Compound; Space group; Case; measured; Method; Remark; Conduction-band effective mass [m₀]
In2GaP3; Imm2, No. 44; uniaxial [100] strain of +0.75%; -; PBE+D3; -; 0.06
In2GeSiO7; Cm, No. 8; ε_biax = +3% in the (001) plane, all other strains zero; -; DFT-PBE; -; 0.26
GePH6F; -; freestanding sheet; -; DFT-PBEsol; -; 0.50
GeSi3O8; P2/m; -1% biaxial strain in the (001) plane; -; GLLB-SC; -; 0.52
ordered Ba0.5Sr0.5CaSn; Pmn21, No. 31; under +5.4% shear between [001] and [100]; -; DFT-PBEsol; doubtful: the gap is so narrow that the bands may be inverted; 0.19
ZrGe2SiO8; Imm2, No. 44; 4 GPa; -; DFT-PBE; -; 0.31
wurtzite GaN; -; +1% isotropic strain within the (0001) plane; unstrained GaN (wurtzite, P63mc): electron mass = 0.2 m_e; DFT-PBE; -; 0.15
NaBa2LaTi4O12; P4/mmm, No. 123; -; -; DFT (r2SCAN); doubtful; 0.65
CdI2; -; freestanding sheet, -1% in-plane biaxial strain; -; DFT-PBE; -; 0.49
Pb2AlTaO6; P4/mmm; -1% biaxial strain in the (001) plane; -; DFT-PBE; doubtful; 0.42
Ga2Al2B3As7; I-4m2, No. 119; uniaxial [100] strain of -1.2%; -; DFT-PBEsol; doubtful; 0.31
Y2InGaO6; P-3m1; -; -; DFT-PBEsol; -; 0.23
CsInP2S6; Imm2; -; -; DFT-PBE; -; 0.78
NaAgGeS3; P21; -; -; DFT (r2SCAN); -; 0.32
ordered Hg0.25Zn0.75S; P3m1, No. 156; -1.5% isotropic strain within the (0001) plane; -; DFT-PBE; -; 0.13
ordered Hf0.5Ti0.5SiO4; I-4m2, No. 119; ε_biax = +2.4% in the (001) plane, all other strains zero; -; DFT-PBE; doubtful; 3.84